Calculated properties

Compound & Space group & Case & Method & Remark & Result & experimental value \\
\hline
STeW & P-3m1, trigonal & under -2.25% of biaxial strain in the (0001) plane (on the ordered crystal's own axes) & HSE06@PBE & - & theoretical widest gap near the Fermi level 0.776 eV; theoretical gap between filled and empty levels 0.776 eV & - \\
boron phosphide & P63/mmc, hexagonal & two-dimensional structure, 1 layer & MS2 & - & electron affinity 3.99 eV & - \\
PtPdSi & I-4m2 & (100) surface, 4.1 Å film & DFT (PBE) & - & theoretical band gap 0.00 eV & - \\
GeSn & R-3m, rhombohedral & neutral Ge vacancy, 28-atom cell, Sn-rich & DFT (PBE) & - & formation energy 1.71 eV & - \\
AlCuNi & I4mm, tetragonal & - & DFT (PBE) & - & density of states within about 0.2 eV of the Fermi level 0.462 states/eV per atom & - \\
NbTaW12 & Cmmm, orthorhombic & - & r2SCAN meta-GGA & - & volume 16.2 Å³ per atom & - \\
Li3Ga2AlO6 & C2/m & (010) surface, 4.3 Å film & HSE06@PBE & - & theoretical band gap 3.70 eV & - \\
2H-gallium phosphide & - & (10-10) face, 10.0 Å film & PBE+D3 & doubtful: it includes the strain energy of another functional's geometry & surface energy 0.88 J/m² & GaP (F-43m): surface energy = 2 J/m² (single crystal, (111) face, indentation bend fracture) \\
Fe2CoPd & P4/mmm & - & PET-OMat-S (machine-learned potential) & - & bulk modulus 170 GPa & - \\
S2Se4Sn3 & Cm, monoclinic & - & PBE+D3(BJ) & - & formation energy -0.41 eV per atom & - \\
GaInPSb & Cm, monoclinic & - & PBE+D3 & doubtful: it includes the strain energy of another functional's geometry & formation energy -0.14 eV per atom & - \\
C4NbTa3 & P-6m2, hexagonal & substitutional O on the C site (next to 5 Ta), 1 in 16 & r2SCAN meta-GGA & - & lattice constant a 3.700 Å; lattice constant c 8.842 Å; mean distance from the doped site to its 5 nearest neighbours 2.228 Å; change in volume per atom -0.051 % & - \\
Al5As3P2 & Imm2, orthorhombic & - & PBE+D4 & doubtful & mean electron effective mass 0.34 electron masses & - \\
InO3Sc & P63/mmc, hexagonal & (10-10) face, 6.0 Å film & DFT-LDA & - & theoretical smallest direct gap 1.575 eV & - \\
BaCP2 & R-3m, rhombohedral & (10-10) face, 6.0 Å film & HSE06@PBE & - & theoretical smallest direct gap 0.744 eV & - \\
Cd3ZnSe4 & Cm & (010) surface, 4.2 Å film & PET-OMAD-S+D3(BJ) (machine-learned potential) & - & surface energy 0.49 J/m² & - \\
S3SeZn4 & P-43m, cubic & - & r²SCANh & - & theoretical band gap 3.14 eV & - \\
HfSiO4 & I41/amd & (110) surface, 4.6 Å film & PET-OMat-S (machine-learned potential) & - & surface energy 1.21 J/m² & - \\
CrN3Ti2 & Immm, orthorhombic & (001) face, 13.2 Å film & r2SCAN meta-GGA & - & work function 3.29 eV & - \\
Cd2MgSTe2 & Imm2, orthorhombic & - & LAK & - & mean electron effective mass 0.17 electron masses & - \\
TiO2 & P3121 & - & PBEsol+U & - & volume 20.0 Å³ per atom & TiO2 (P42/mnm): volume = 10.41 Å³/atom (diffraction) \\
zinc telluride & I-4m2, tetragonal & neutral Zn vacancy, under -1% of biaxial strain in the (001) plane, 32-atom cell & PBE0 & doubtful: differences from other cells or methods may come from unequal k-meshes, smearings or other settings & theoretical widest gap near the Fermi level 1.636 eV; theoretical gap between filled and empty levels 0.596 eV; net spin moment of the cell 2 μB; largest spin moment on one atom 0.168 μB & undoped ZnTe (F-43m): band gap = 2.39 eV (2 K) \\
TiS3 & P21/m & - & PBE+D3(BJ) & - & volume 17.8 Å³ per atom & volume = 18.12 Å³/atom (293 K, diffraction) \\
BiMg & P-6m2, hexagonal & - & DFT-LDA & - & density of states within about 0.2 eV of the Fermi level 0.504 states/eV per atom & - \\
LiMoN2 & Cm, monoclinic & under +2% of biaxial strain in the (10-10) plane (on the ordered crystal's own axes) & AM05 & doubtful & density of states within about 0.4 eV of the Fermi level 0.526 states/eV per atom & - \\
In3PSb2 & P3m1, trigonal & - & optB88-vdW & doubtful & density of states within about 0.4 eV of the Fermi level 0.065 states/eV per atom & - \\
Ge3SiO8 & C2 & Bi substituting for Ge (site 2 of 2), 16.7% Bi & HSE06@PBE & - & theoretical widest gap near the Fermi level 3.158 eV; theoretical gap between filled and empty levels 1.558 eV; net spin moment of the cell 1 μB; largest spin moment on one atom 0.185 μB & - \\
2H-molybdenum diselenide & - & substitutional Sb on the Mo site, 1 in 8 & r²SCAN+D3(BJ) & - & substitution energy 4.78 eV & - \\
HgMgS2 & R3m, rhombohedral & (11-20) face, 8.3 Å film & DFT (PBE) & - & electron affinity 4.41 eV & - \\
Te & Pm-3m & (001) surface, 6.4 Å film & DFT (PBE) & - & mean distance to the nearest neighbour 3.163 Å; distance between the film's outermost nuclei 3.163 Å; shortest distance between two atoms 3.163 Å & - \\
SSeW & R3m, rhombohedral & two-dimensional structure, 2 layers & PBE+D3(BJ) & - & mean distance to the nearest neighbour 2.454 Å; height between the outermost atoms 9.474 Å; mean spacing of the layers 6.212 Å & - \\
As2Fe2K & I4/mmm, tetragonal & (101) face, 7.1 Å film & DFT (PBEsol) & - & theoretical band gap 0.00 eV & bulk As2Fe2K (I4/mmm): band gap = 0 eV (a metal, no gap) \\